{"compound": "Sr-Au-Bi compound SrAuBi", "space_group": "R3m", "method": "r²SCAN", "volume [Å³ per atom]": 31.0, "experiment": "SrAuBi (P63/mmc): volume = 28.80 Å³/atom (diffraction)"}
{"compound": "C6H2B2Cl2S4", "space_group": "P-1", "method": "rVV10", "volume [Å³ per atom]": 17.2}
{"compound": "Ta-Nb-Co-Al compound TaNb2Co8Al", "space_group": "R3m", "method": "PBEsol", "volume [Å³ per atom]": 12.0}
{"compound": "Au2 Ca1 Ge1 S2 Se2", "space_group": "P21212", "method": "PBEsol", "volume [Å³ per atom]": 23.8}
{"compound": "Ti-Co-Ni-Al compound Ti4CoNiAl5", "space_group": "Pm", "method": "PBEsol", "volume [Å³ per atom]": 15.1}
{"compound": "americium oxide AmO2", "space_group": "I41/amd", "method": "r2SCAN-L", "volume [Å³ per atom]": 17.1, "experiment": "AmO2 (Fm-3m): volume = 12.95 Å³/atom (diffraction)"}
{"compound": "Ba-Pd-Au-Ga compound BaPdAuGa", "space_group": "R3m", "method": "r²SCAN", "volume [Å³ per atom]": 24.7}
{"compound": "PbZrO3", "space_group": "Amm2", "method": "HSE06", "volume [Å³ per atom]": 14.6, "experiment": "volume = 14.36 Å³/atom (diffraction)"}